Calculated properties

1. NbRbS3 [Amm2, #38]: DFT-PBEsol V/N 24 A^3/atom
2. TaNbN2 [Pmm2]: PET-MAD-S 1.6 (machine-learned potential) V/N 11 A^3/atom
3. α-GeTe, [11-20] axis strained uniaxially by +0.5%: DFT-PBEsol V/N 26 A^3/atom; vs experiment: unstrained GeTe (Fm-3m): volume = 27.27 Å³/atom (diffraction)
4. LiZnP [F-43m], +0.75% uniaxial strain along [110]: PET-MAD-S 1.6 (machine-learned potential) V/N 16 A^3/atom; vs experiment: unstrained LiZnP (F-43m): volume = 16.08 Å³/atom (diffraction)